trigonal LuY3O6 (No. 156) | LDA | hole effective mass (harmonic mean over directions): 0.912 m0
tetragonal VGeO4 (No. 82), [001] axis strained by -3%, remaining dimensions unchanged | PBEsol (remark: without LO-TO splitting) | maximum zone-center phonon frequency (no LO-TO splitting): 832 1/cm
c-BN, [001] axis strained by +3.6%, remaining dimensions unchanged | PBEsol+D3 | strain energy: 18.93 meV atom⁻¹ | σ_uniaxial (tensile > 0): 28.40 GPa
triclinic CaGe2O5, biaxial ε∥ = -2%, (100) plane | PBEsol | atomic volume: 11.1 Å³ per atom; vs expt.: unstrained CaGe2O5 (P-1): volume = 11.35 Å³/atom (diffraction)
CaB2C2 (I4/mcm) | r²SCAN | a-axis length: 5.350 Å | cell parameter along the c axis: 7.414 Å | ρ_calc: 2.683 g cm⁻³ | mean NN distance: 1.769 Å | average distance from Ca to its 16 nearest neighbors: 2.757 Å; vs expt.: a = 5.373, c = 7.415 Å (X-ray powder diffraction)
trigonal Ca2SrBaO2Te2 (No. 156), biaxial ε∥ = +3.6%, (0001) plane | B3PW91 | theoretical band gap: 3.59 eV
triclinic VAg2AsO6 (No. 2) | r²SCAN | min. optical phonon freq. at Γ (imag. as negative): 26.12 1/cm | mean electronic dielectric constant ε∞: 4.761 | polarization-averaged long-wavelength refractive index: 2.182
TaZr3C2N2 (Cmmm) | PET-OMAD-S (machine-learned potential) | formation energy: -1.41 eV/atom
rhombohedral Al6BP7 (No. 160) | PBEsol | C13: 51.39 GPa | C33: 192.1 GPa | C44: 42.17 GPa | Hill-averaged Poisson ratio: 0.279 | estimated Vickers hardness (empirical correlation): 7.125 GPa | longitudinal sound velocity vl (polycrystalline): 8.006 km/s
RbCsS (F-43m) | PBEsol (remark: without LO-TO splitting) | maximum zone-center phonon frequency (no LO-TO splitting): 139 1/cm
orthorhombic Al5Ag3 (No. 38) | r²SCAN | intrinsic resistivity at 300 K: 10.0 μΩ cm
TiTaInC (P63mc), on the lattice of TiVInC | LAK | theoretical band gap: 0.00 eV
tetragonal NbHf2Ge (No. 123) | PET-OMAD-S (machine-learned potential) | Hill shear modulus: 49.60 GPa | VRH-averaged elastic modulus E: 131.5 GPa | C11: 168.3 GPa | C12: 127.7 GPa | C13: 81.24 GPa | C33: 213.4 GPa
LaGeN2F (Cmcm) | HSE06 | theoretical band gap: 2.61 eV
orthorhombic Cs2H2FCl3 (No. 42), uniaxial strain ∥ [100]: +1.2% | SCAN | theoretical band gap: 5.39 eV
orthorhombic Pd3Li2O4 (No. 71) | r²SCAN | hole effective mass (harmonic mean over directions): 0.654 m0 | maximum zone-centre vibrational frequency of the computational cell: 596.6 1/cm